{"formula": "Rh2Pd3", "sg": "R-3m, No. 166", "xc": "PBEsol", "density of states within about 0.2 eV of the Fermi energy [states/eV per atom]": 1.716}
{"formula": "Be2AlGaSi2As6", "sg": "P1, No. 1", "xc": "r2SCAN", "average volume per atom [Å³ per atom]": 20}
{"formula": "tetraphosphorus nonasulfide", "sg": "P21/c, No. 14", "case": "under uniaxial strain of -1% in the [100] direction", "xc": "r2SCAN+D3(BJ)", "longest S–X distance (X = first-shell neighbor) [angstrom]": 2.117}
{"formula": "ordered CdS0.5Se0.5", "sg": "R3m, No. 160", "xc": "rVV10", "remark": "doubtful: the cell is unstable against strain in DFT", "second-order elastic constant C11 [GPa]": 88.99, "second-order elastic constant C12 [GPa]": 53.09, "second-order elastic constant C13 [GPa]": 40.49, "second-order elastic constant C33 [GPa]": 128.9, "second-order elastic constant C44 [GPa]": -53.63}
{"formula": "CsLiTeBr4Cl2", "sg": "C2, No. 5", "case": "under an applied pressure of 8 GPa", "xc": "PBEsol", "calculated band gap Eg [eV]": 1.8}
{"formula": "Ca2TiS2Se2", "sg": "I4/mmm, No. 139", "xc": "r2SCAN+rVV10", "calculated band gap Eg [eV]": 0.0}
{"formula": "NbVB2", "sg": "P21/m, No. 11", "case": "P21/m-type order, 60% pairs of dissimilar atoms", "xc": "r2SCAN", "density of states within about 0.4 eV of the Fermi energy [states/eV per atom]": 0.289, "total energy with respect to the Amm2-ordered phase [meV per atom]": 20.99}
{"formula": "SbInPAs", "sg": "R3m, No. 160", "case": "under an applied pressure of 4 GPa", "xc": "r2SCAN+rVV10", "a-axis length [angstrom]": 3.978, "unit-cell edge length c [angstrom]": 23.92, "crystal density [g/cm3]": 5.205, "mean nearest-neighbour distance [angstrom]": 2.573, "d_min(In–first shell) [angstrom]": 2.448, "longest In–X distance (X = first-shell neighbor) [angstrom]": 2.689}
{"formula": "MgCdZnSe3", "sg": "P63mc, No. 186", "case": "under an applied pressure of 3 GPa", "xc": "HSE06", "calculated band gap Eg [eV]": 2.3}
{"formula": "C10H4Cl4N2O2", "sg": "C2/c, No. 15", "case": "under an applied pressure of 1.5 GPa", "xc": "LDA", "average volume per atom [Å³ per atom]": 11, "observed": "C10H4Cl4N2O2 (C2/c) at ambient pressure: volume 13.57 Å³/atom (173 K, diffraction)"}
{"formula": "Y2ScTiO6", "sg": "R-3, No. 148", "xc": "LDA", "maximum site-projected spin moment [μB]": 0.600}
{"formula": "Au2In2Sb", "sg": "P-3m1, No. 164", "xc": "LDA", "remark": "doubtful", "density of states within about 0.2 eV of the Fermi energy [states/eV per atom]": 0.384}
{"formula": "Y2Ge3Si2", "sg": "C2/m", "xc": "PET-OMat-S (machine-learned potential)", "remark": "without LO-TO splitting", "highest optical phonon frequency at Γ [cm-1]": 384}
{"formula": "CsPbInBr5Cl", "sg": "P1", "xc": "HSE06", "calculated Eg^dir [eV]": 3.908}
{"formula": "ordered Ga0.6Al0.4As", "sg": "I-4m2, No. 119", "case": "+3% uniaxial deformation along [100], cell otherwise fixed", "xc": "PBEsol", "me* [m_e]": 0.05}
{"formula": "Au2CuIn4", "sg": "R-3m, No. 166", "xc": "PET-OMat-S (machine-learned potential)", "remark": "without LO-TO splitting", "highest optical phonon frequency at Γ [cm-1]": 197}
{"formula": "Ca2CuWO6", "sg": "C2/m, No. 12", "xc": "SevenNet-l3i5 (machine-learned potential)", "Hill-averaged shear modulus GH [GPa]": 38.74, "Young's modulus E in the Hill approximation [GPa]": 102.6, "Poisson's ratio (Hill)": 0.324, "speed of sound (longitudinal, polycrystalline) [km s⁻¹]": 5.161, "vt (polycrystal) [km s⁻¹]": 2.634, "θD^el [K]": 377.7}
{"formula": "Ti5MoCu4", "sg": "P4/mmm, No. 123", "xc": "MACE-MPA-0 (machine-learned potential)", "Hill-averaged shear modulus GH [GPa]": 41.66, "Young's modulus E in the Hill approximation [GPa]": 112.4, "second-order elastic constant C11 [GPa]": 171.4, "second-order elastic constant C12 [GPa]": 120.4, "second-order elastic constant C13 [GPa]": 105.0, "second-order elastic constant C33 [GPa]": 132.3}
{"formula": "Ta3Rh", "sg": "Cmcm, No. 63", "xc": "PBEsol+DMFT", "calculated band gap Eg [eV]": 0.0, "observed": "Ta3Rh (A15, Pm-3n): band gap 0 eV (a metal, no gap)"}
{"formula": "YPdAl5", "sg": "P4/mmm, No. 123", "case": "under uniaxial strain of +1% in the [100] direction", "xc": "rVV10", "calculated band gap Eg [eV]": 0.0}
{"formula": "Cs2CaMn2Te4", "sg": "C2/m, No. 12", "xc": "HSE06", "remark": "not the ground state", "maximum site-projected spin moment [μB]": 4.488}
{"formula": "Sr2Ge3Se8", "sg": "C2/m", "xc": "PBEsol", "density of states within about 0.4 eV of the Fermi energy [states/eV per atom]": 0.324}
{"formula": "Zn4MnSe4Te", "sg": "I-4, No. 82", "xc": "PBEsol+U", "maximum site-projected spin moment [μB]": 4.540}
{"formula": "Y2BiN2", "sg": "I4/mmm, No. 139", "xc": "HSE06", "density of states within about 0.2 eV of the Fermi energy [states/eV per atom]": 0.794}
{"formula": "RbAgBr3", "sg": "I4/m", "xc": "r2SCAN", "remark": "doubtful: it includes the strain energy of another functional's geometry", "formation energy [eV atom⁻¹]": -1.2}
{"formula": "Ruddlesden-Popper Ba2ZrO4", "sg": "I4/mmm", "case": "+1.5% shear strain between [001] and [100]", "xc": "SevenNet-l3i5 (machine-learned potential)", "elastic strain energy [meV per atom]": 0.589, "shear stress σs [GPa]": 0.716}
{"formula": "VMoFe", "sg": "P4/nmm, No. 129", "case": "with the lattice vectors of VCrFe", "xc": "LAK", "remark": "doubtful", "calculated band gap Eg [eV]": 0.0}
{"formula": "CaAu4In2", "sg": "I4/mmm, No. 139", "case": "under biaxial strain of -1% in the (100) plane", "xc": "PBEsol", "average volume per atom [Å³ per atom]": 20}
{"formula": "LaF3", "sg": "P63/mmc", "case": "+2% uniaxial strain along [0001]", "xc": "TASK", "E_onset (α = 10 μm⁻¹) [eV]": 8.002, "optical reflectance for 589 nm light [%]": 4.867, "RI at 589 nm": 1.566, "extinction coefficient k at 589 nm": 0.000, "RI at 193 nm": 1.696, "extinction coefficient k at 193 nm": 0.000, "observed": "unstrained LaF3 (P-3c1): refractive index 1.6 (approximate)"}
{"formula": "V8W", "sg": "I4/mmm, No. 139", "xc": "vdW-DF3-opt1", "average volume per atom [Å³ per atom]": 13}
{"formula": "Si5CSn4", "sg": "R3m, No. 160", "case": "under an applied pressure of 3 GPa", "xc": "r2SCAN", "a-axis length [angstrom]": 3.987, "unit-cell edge length c [angstrom]": 49.33, "crystal density [g/cm3]": 4.602, "mean nearest-neighbour distance [angstrom]": 2.381, "d_min(C–first shell) [angstrom]": 2.195, "longest C–X distance (X = first-shell neighbor) [angstrom]": 2.379}
{"formula": "Mo3Al2", "sg": "P4/mbm", "xc": "HSE06", "density of states within about 0.2 eV of the Fermi energy [states/eV per atom]": 0.519}